{"compound": "monoclinic Al1 Ga1 O3", "space_group": "#8", "system": "biaxially strained by -3% in the (001) plane", "method": "PBE", "maximum first-shell O–neighbour separation r_max [Å]": 2.051, "ε⊥ (normal to the (001) plane) [%]": 1.928}
{"compound": "tetragonal Mg1 O1", "space_group": "#136", "method": "PBEsol", "lowest optical-branch frequency at the BZ center (negative for an imaginary mode) [cm⁻¹]": 103.5}
{"compound": "hexagonal Fe1 S4 Ta1", "space_group": "#187", "system": "biaxially strained by +3% in the (0001) plane", "method": "PBE", "magnetic moment per atom [μB/atom]": 0.3}
{"compound": "In4Ga3N3Sb4", "space_group": "Cm", "system": "at 1.5 GPa", "method": "PBEsol", "volume [Å^3/atom]": 22}
{"compound": "CoAl", "space_group": "Pm-3m", "system": "on the lattice of CoSi", "method": "PBEsol", "magnetic moment per atom [μB/atom]": 0.0}
{"compound": "tetragonal Ag1 Zr2", "space_group": "#139", "method": "rev-vdW-DF2", "remark": "doubtful: it includes the strain energy of another functional's geometry", "ΔEf [eV/atom]": -0.1}
{"compound": "orthorhombic Li8 S1", "space_group": "#71", "system": "lattice parameters set to Ag₈S values", "method": "PBEsol", "mean nearest-neighbour (NN) spacing [Å]": 2.443, "avg. 1NN shell distance (Li site) [Å]": 2.902}
{"compound": "MnFeCoNi", "space_group": "P3m1", "method": "PBEsol", "remark": "doubtful", "maximum local spin moment [Bohr magnetons]": 1.277}
{"compound": "tetragonal Cd1 O2 Sn1", "space_group": "#99", "method": "LDA+U", "calculated energy gap [eV]": 0.5}
{"compound": "trigonal Al1 Ga1 N2", "space_group": "#156", "method": "HSE06@PBE", "calculated minimum direct band gap [eV]": 4.198}
{"compound": "monoclinic Ge5 S3 Se7", "space_group": "#8", "system": "lattice parameters set to Sn₅S₃Se₇ values", "method": "PBE+D3(BJ)", "mean nearest-neighbour (NN) spacing [Å]": 2.572, "average distance from the Ge site to its 6 nearest neighbors [Å]": 2.608}
{"compound": "PbZrO3", "space_group": "Amm2", "method": "MACE-MPA-0 (machine-learned potential)", "volume [Å^3/atom]": 15, "experimental value": "volume 14.36 Å³/atom (diffraction)"}
{"compound": "trigonal Re2 S1 Se1 Te2", "space_group": "#156", "method": "PBE", "calculated energy gap [eV]": 0.0}
{"compound": "rhombohedral Ag2 Al2 Cu1", "space_group": "#160", "method": "PET-OMat-S (machine-learned potential)", "arithmetic mean of the Voigt and Reuss shear moduli [GPa]": 34.75, "isotropic Young's modulus in the Voigt–Reuss–Hill (VRH) scheme [GPa]": 93.06, "elastic stiffness c11 [GPa]": 138.7, "elastic stiffness c12 [GPa]": 73.40, "elastic stiffness c13 [GPa]": 66.68, "elastic stiffness c33 [GPa]": 181.6}
{"compound": "fluorite CdF₂", "space_group": "#225", "method": "GW (G0W0 from PBE)", "calculated energy gap [eV]": 5.2, "experimental value": "band gap 8.0 eV (approximate)"}
{"compound": "beta-Ag₂HgI₄", "system": "biaxially strained by +2.4% in the (001) plane", "method": "PBEsol", "a-axis lattice constant [Å]": 6.457, "c lattice constant [Å]": 12.24, "ρ_calc [g/cc]": 6.014, "mean nearest-neighbour (NN) spacing [Å]": 2.801, "min. Ag–1NN distance [Å]": 2.795, "maximum first-shell Ag–neighbour separation r_max [Å]": 2.800, "experimental value": "unstrained Ag2HgI4 (I-4): a = 6.317, c = 12.633 Å (diffraction), density 6.02 g/cm³"}
{"compound": "defect chalcopyrite CdGa₂Se₄", "space_group": "#82", "system": "-3% (001) biaxial strain, out-of-plane dimension fixed", "method": "r2SCAN", "mean nearest-neighbour (NN) spacing [Å]": 2.431, "min. Cd–1NN distance [Å]": 2.617, "maximum first-shell Cd–neighbour separation r_max [Å]": 2.617}
{"compound": "cubic As1 Sc1", "space_group": "#225", "system": "lattice parameters set to ScP values", "method": "LAK", "DOS within ~0.2 eV of EF [states/eV per atom]": 0.104}
{"compound": "orthorhombic Fe7 Ni1 Pt8", "space_group": "#65", "method": "PBEsol", "maximum first-shell Pt–neighbour separation r_max [Å]": 2.695}
{"compound": "Al3Sb2As", "space_group": "P3m1", "method": "PBEsol", "calculated minimum direct band gap [eV]": 0.385}
{"compound": "2H-WSe₂", "space_group": "#194", "system": "uniaxial strain ∥ [0001]: -2.4%", "method": "GFN1-xTB (tight binding)", "E_strain [meV per atom]": 2.987, "uniaxial stress (tension positive) [GPa]": -2.289}
{"compound": "inverse Heusler Mn₂CoSi", "method": "PBE", "DOS within ~0.2 eV of EF [states/eV per atom]": 0.752, "⟨vF⟩ [10⁵ m/s]": 1.374, "near-EF spin polarization [%]": 99.55, "arithmetic mean of the Voigt and Reuss shear moduli [GPa]": 101.6, "isotropic Young's modulus in the Voigt–Reuss–Hill (VRH) scheme [GPa]": 263.6, "elastic stiffness c11 [GPa]": 290.4}
{"compound": "rhombohedral Mg1 O2 Zn1", "space_group": "#160", "system": "biaxially strained by +1% in the (101̄0) plane", "method": "PBE", "lowest optical-branch frequency at the BZ center (negative for an imaginary mode) [cm⁻¹]": 116.8, "average electronic part of the relative permittivity": 3.850, "long-wavelength index of refraction (isotropic average)": 1.962}
{"compound": "trigonal C1 W1 Zr1", "space_group": "#156", "system": "biaxially strained by -1.5% in the (112̄0) plane", "method": "CHGNet 0.3.0 (machine-learned potential)", "volume [Å^3/atom]": 14}